First-principles data

crystal & symmetry & case & theory & remark & highest zone-center phonon [cm⁻¹] & experimental value \\
\hline
LaAgBi2 & P4/nmm & - & r2SCAN & without LO-TO splitting & 122 & - \\
ZnHfO3 & R-3 & - & SevenNet-0 (machine-learned potential) & without LO-TO splitting & 634 & - \\
GeSn2 & P3m1 & uniaxial strain ε = +4.5% along [0001] & SevenNet-0 (machine-learned potential) & without LO-TO splitting & 201 & - \\
alpha-V2O5 & - & - & HSE06+D3(BJ) & without LO-TO splitting & 1114 & highest zone-centre phonon 992 cm⁻¹ (Raman spectroscopy) \\
LiMgRhH6 & F-43m & - & r2SCAN & without LO-TO splitting & 2078 & - \\
K2CsI2Br & Immm & - & PET-OMat-S (machine-learned potential) & without LO-TO splitting & 100 & - \\
Ba2Y2AsP & Imma & on the lattice of Ba2Sc2AsP & r2SCAN & without LO-TO splitting & 259 & - \\
MgYAlPb2 & P3m1 & - & HSE06 & without LO-TO splitting & 238 & - \\
TaFePtPd & I-4m2 & - & PET-OMat-S (machine-learned potential) & without LO-TO splitting & 187 & - \\
SrV2PdSe8 & P-3 & - & PET-MAD-S 1.6 (machine-learned potential) & without LO-TO splitting & 377 & - \\
Mg4InNbO8 & F-43m & - & PET-MAD-S 1.6 (machine-learned potential) & without LO-TO splitting & 792 & - \\
Mg4Nb2O9 & P63/m & - & r2SCAN & without LO-TO splitting & 830 & - \\
tetragonal MoGe2 & - & shear strain of +4.5% between the [001] and [100] directions & PET-MAD-S 1.6 (machine-learned potential) & without LO-TO splitting & 255 & - \\
ZrIrGa5 & P4/mmm & - & PET-OMat-S (machine-learned potential) & without LO-TO splitting & 239 & - \\
cubic spinel ZnGa2O4 & - & - & r2SCAN+D3(BJ)-ATM & without LO-TO splitting & 715 & highest zone-centre phonon 714 cm⁻¹ (Raman) \\
Cd2OS & P3m1 & at 1 GPa & HSE06 & without LO-TO splitting & 429 & - \\